Simulation summary

Mg4O5V in I4/m by hybrid DFT (HSE06) => theoretical smallest direct gap 3.25 eV, crystallographic density Dx 4.01 g/cm^3, formation energy ΔEcp relative to the most competing phases 8 meV per atom
Ca3O12PbTi4 in Pm by hybrid DFT (HSE06) => theoretical smallest direct gap 3.06 eV
K2ZnSnTe4 in I-42m by hybrid DFT (HSE06) => theoretical smallest direct gap 1.60 eV, bandgap calculated with spin–orbit coupling (SOC) 1.12 eV
SeTe in P1 by hybrid DFT (HSE06) => theoretical smallest direct gap 1.09 eV, bandgap calculated with spin–orbit coupling (SOC) 0.86 eV [experimental value: Se0.5Te0.5 (alloy, P3121): optical gap 0.75 eV (approximate, nominal composition, optical absorption)]
ordered In0.5Ga1.5O3 in Cm by hybrid DFT (HSE06) => theoretical smallest direct gap 3.76 eV, crystallographic density Dx 6.11 g/cm^3 [experimental value: In0.5Ga1.5O3 (alloy, monoclinic beta-Ga2O3 type (dominant), C2/m): band gap 4.55 eV (film)]
HgPbS in P21/m by hybrid DFT (HSE06) => theoretical smallest direct gap 1.15 eV, bandgap calculated with spin–orbit coupling (SOC) 0.40 eV
O3Pb2 in P21/c by DFT (r2SCAN) => theoretical smallest direct gap 1.53 eV
GaNb3O9 in C2/c by hybrid DFT (HSE06) => theoretical smallest direct gap 5.06 eV
Ba2O4Th in Pbca by hybrid DFT (HSE06) => theoretical smallest direct gap 4.78 eV
Bi2GeS4 in R-3m by hybrid DFT (HSE06) => theoretical smallest direct gap 1.10 eV
Cu2GeS2Se2Zn in Pmn21 by hybrid DFT (HSE06) => theoretical smallest direct gap 1.52 eV, bandgap calculated with spin–orbit coupling (SOC) 1.51 eV, crystallographic density Dx 4.93 g/cm^3, formation energy ΔEcp relative to the most competing phases 2 meV per atom [experimental value: Cu2GeS2Se2Zn (alloy, I-4): band gap 1.69 eV (film, external quantum efficiency edge)]
Br6GdTl3 in C2 by hybrid DFT (HSE06) => theoretical smallest direct gap 4.06 eV